DFT results

1. Bi4Tl3Na9 [Pm-3m, no. 221]: DFT-HSE06 calculated least direct gap 0.42 eV
2. CrFeKCs3O8 [P3m1, no. 156]: r²SCAN+U calculated least direct gap 2.31 eV
3. W3O8 [Cmmm, no. 65]: r²SCAN+U calculated least direct gap 0.86 eV
4. Co2AlRh3S8 [P4332]: DFT-HSE06 calculated least direct gap 1.74 eV
5. InSiSe3 [C2/m, no. 12]: DFT-HSE06 calculated least direct gap 2.73 eV
6. Be2Ge5N8 [Pnma, no. 62]: DFT-HSE06 calculated least direct gap 3.95 eV, calculated band gap with spin-orbit coupling 3.95 eV
7. In2AgLiTe4 [I-42m, no. 121]: DFT-HSE06 calculated least direct gap 1.22 eV
8. Sr5Ta4O15 [P-3m1]: DFT-HSE06 calculated least direct gap 4.61 eV, calculated band gap with spin-orbit coupling 4.47 eV, density 7.27 g/cm³, energy above competing phases 15 meV/atom; vs experiment: band gap 4.75 eV (powder), band gap 4.75 eV (hexagonal, powder)
9. MgCa3Te4 [Pm-3m, no. 221]: DFT-HSE06 calculated least direct gap 0.98 eV
10. Sn2HgSe3 [R3m, no. 160]: DFT-HSE06 calculated least direct gap 0.59 eV
11. BP [P63mc]: r²SCAN+rVV10 calculated least direct gap 3.27 eV; vs experiment: BP (F-43m): smallest direct gap 4.25 eV (film, photo- and electroreflectance)
12. MgBa3Te2S3 [P-62m, no. 189]: DFT-HSE06 calculated least direct gap 1.14 eV